orthorhombic cesium yttrium zinc telluride CsYZnTe3 (Cmcm, orthorhombic) / r2SCAN / V/N 37 Å³ per atom [expt.: volume 35.46 Å³/atom (153 K, diffraction)]
CaCd2As2 (P-3m1) / HSE06 / computed minimum direct band gap 0.96 eV
hexagonal calcium gold germanide CaAuGe (P-6m2, hexagonal) / r2SCAN / magnetic moment per atom 0.0 Bohr magnetons per atom
rhombohedral barium erbium oxide Ba3Er4O9 (R32, rhombohedral) / PBE / V/N 17 Å³ per atom [expt.: Ba3Er4O9 (R3): volume 16.76 Å³/atom (diffraction)]
rhombohedral germanium(II) iodide (GeI2) (R-3m, rhombohedral) / r2SCAN+D4 / computed minimum direct band gap 2.31 eV [expt.: GeI2 (P-3m1): band gap 2.59 eV (optical measurement)]
monoclinic sodium carbodiimide (Na2CN2) (C2/m, monoclinic) / HSE06 / computed minimum direct band gap 4.46 eV / density 2.18 g cm⁻³
triclinic As2SeS (P1, triclinic) / rev-vdW-DF2 / density 4.50 g cm⁻³
hexagonal actinium copper phosphide AcCuP (P6_3/mmc, hexagonal) / r2SCAN / modulus of elasticity in shear 61 GPa / Young's modulus 150 GPa
orthorhombic potassium manganese oxide K2MnO2 (C222_1, orthorhombic) / r2SCAN / magnetic moment per atom 0.0 Bohr magnetons per atom
trigonal Al2SiCN2 (P3m1, trigonal) / r2SCAN / V/N 10 Å³ per atom
tetragonal sodium monosulfide (Na2S) (P4/nmm, tetragonal) / r2SCAN / V/N 22 Å³ per atom [expt.: Na2S (Fm-3m): volume 23.39 Å³/atom (diffraction)]
K2NiF4-type MgRb2F4 (I4/mmm, tetragonal) / HSE06 / computed minimum direct band gap 8.75 eV
tetragonal barium trisulfide (BaS3) (P-42_1m, tetragonal) / PBE / V/N 25 Å³ per atom [expt.: BaS3 (P21212): volume 24.16 Å³/atom (diffraction)]
hexagonal sodium europium arsenide NaEuAs (P-62m, hexagonal) / r2SCAN / V/N 26 Å³ per atom
orthorhombic nickel beryllium arsenide Ni4BeAs (Pmc2_1, orthorhombic) / r2SCAN / enthalpy of formation -0.2 eV per atom
hexagonal intermetallic LiFe2Be3 (P6_3/mmc, hexagonal) / PBE / V/N 9 Å³ per atom
tetragonal zinc beryllium selenide ZnBe3Se4 (I-42m, tetragonal) / r2SCANh / enthalpy of formation -0.9 eV per atom
tetragonal PdCs2I5Br (I4mm, tetragonal) / r2SCAN+rVV10 / V/N 39 Å³ per atom
orthorhombic chromium nickel boride Cr2NiB2 (Immm, orthorhombic) / r2SCAN / K0 216 GPa
hexagonal tungsten osmium boride W3Os4B3 (P6_3mc, hexagonal) / r2SCAN / K0 366 GPa
orthorhombic iridium nickel silicide Ir2NiSi (Pnma, orthorhombic) / r2SCAN / magnetic moment per atom 0.0 Bohr magnetons per atom
hexagonal CsCaO3H3 (P6_3/m, hexagonal) / r2SCAN / enthalpy of formation -1.8 eV per atom
orthorhombic cesium cadmium hydride CsCdH3 (Pnma, orthorhombic) / r2SCAN / density 3.68 g cm⁻³ / cohesive energy per atom 1.90 eV per atom
eta-MgZn2 (P63/mmc), compare: elements / PBEsol / V0 (PBEsol) 15.86 Å³ per atom / energy of formation ΔEf (GGA-PBEsol) -0.149 eV per atom [expt.: volume 16.23 Å³/atom (diffraction), formation enthalpy -32.7 kJ/mol (MgZn2 type (C14), 298 K)]
orthorhombic copper niobium sulfide CuNbS3 (Pnma, orthorhombic), start: r²SCAN / G0W0 from r2SCAN / min. Eg^dir (G0W0, r2SCAN start) 0.69 eV / energy difference between the lowest direct and fundamental quasiparticle gaps (G₀W₀, r²SCAN starting point) 0.02 eV
monoclinic potassium beryllium phosphide KBeP (C2/m, monoclinic) / r2SCAN+rVV10 / density 1.97 g cm⁻³ / energy relative to the most stable decomposition products -96 meV atom⁻¹ / cohesive energy per atom 3.37 eV per atom
rhombohedral CoRbGe2O6 (R3, rhombohedral) / r2SCAN+rVV10 / modulus of elasticity in shear 41 GPa / Young's modulus 104 GPa
B-ditantalum pentoxide / r2SCAN / computed band gap Eg 3.6 eV [expt.: Ta2O5 (phase not stated): band gap 4.0 eV]
orthorhombic niobium manganese phosphide NbMnP (Pnma, orthorhombic) / PBE / K0 214 GPa
rhombohedral MoP3S2 (R-3m, rhombohedral) / r2SCAN+rVV10 / modulus of elasticity in shear 26 GPa / Young's modulus 66 GPa
hexagonal AcHCl2 (P6_3/mmc, hexagonal) / optB86b-vdW / computed band gap Eg 4.3 eV
hexagonal U5Si3O (P6_3/mcm, hexagonal) / r2SCAN / V/N 20 Å³ per atom